Computed values

- Sn2Ge4TeSe5 in #1: SevenNet-l3i5 (machine-learned potential) volume 26.3 Å³/atom
- LaYAl2O6 in #123: r2SCAN+D3(BJ)-ATM volume 10.4 Å³/atom
- LiAg3Cl4 in C2/m: GGA-PBE volume 21.0 Å³/atom
- Sc2PtLi in Fm-3m: GGA-PBE volume 18.0 Å³/atom
- NbMo2S6 in #8: PBE+D3(BJ) volume 17.3 Å³/atom
- ZrTi2N3 in #139: MACE-MPA-0 (machine-learned potential) volume 10.7 Å³/atom
- Cd2Zn2Se3S in #42: PET-OMat-S (machine-learned potential) volume 25.7 Å³/atom
- WZ InAs: SevenNet-l3i5 (machine-learned potential) volume 29.5 Å³/atom [expt.: InAs (F-43m): volume = 27.79 Å³/atom (diffraction)]
- D03-ordered CrFe3: GGA-PBE (remark: doubtful) volume 11.3 Å³/atom
- Hg2GeSe4 in #5: SevenNet-0 (machine-learned potential) volume 28.7 Å³/atom [expt.: Hg2GeSe4 (I-4): volume = 25.87 Å³/atom (150 K, diffraction)]
- beta-Ga2O3 in #12: GGA-PBEsol volume 10.5 Å³/atom [expt.: volume = 10.44 Å³/atom (273 K, diffraction)]
- wurtzite Si0.5Ge0.5 in #186: r²SCAN volume 21.3 Å³/atom